Pd3PtSr2 [R-3m] / DFT (PBEsol) / volume per atom: 19.5 Å^3/atom
Cu3RhAg [P2/m] / PET-OMat-S (machine-learned potential) / volume per atom: 13.6 Å^3/atom
Zn5SSe4 [R3m] / DFT (r2SCAN) / volume per atom: 22.1 Å^3/atom
Zn2AgAu2Ba [P-3m1] / WC / volume per atom: 21.5 Å^3/atom
Li2Au2YCa [Cm] / HISS / volume per atom: 21.7 Å^3/atom
antiperovskite AlLa3C / hybrid DFT (HSE06) / volume per atom: 28.5 Å^3/atom
matlockite-type CeOBr / PBEsol+U / volume per atom: 20.5 Å^3/atom
Hf4N [Pm-3m], -1.5% [001] uniaxial strain / hybrid DFT (HSE06) / volume per atom: 18.2 Å^3/atom
HfBaSe3 [R-3c] / hybrid DFT (HSE06) / volume per atom: 28.1 Å^3/atom
GaZnY2 [P4/mmm] / DFT (r2SCAN) / volume per atom: 22.7 Å^3/atom
hcp Hf [P63/mmc] / hybrid DFT (HSE06) / volume per atom: 22.8 Å^3/atom [measured: volume = 22.35 Å³/atom (diffraction)]
Tl2MnSnSe4 [I-42m] / DFT (r2SCAN) / volume per atom: 28.2 Å^3/atom
CuAgZnTiS4 [I-4] / PET-OMAD-S (machine-learned potential) / volume per atom: 19.6 Å^3/atom
Ga4PAs3 [P-4m2] / PET-OMAD-S (machine-learned potential) / volume per atom: 22.0 Å^3/atom
InAl4N5 [R-3m], +1.6% biaxial strain in the (0001) plane / DFT (PBEsol) / volume per atom: 9.4 Å^3/atom
FeSc2Mg3 [P4/mmm] / hybrid DFT (HSE06) / volume per atom: 20.4 Å^3/atom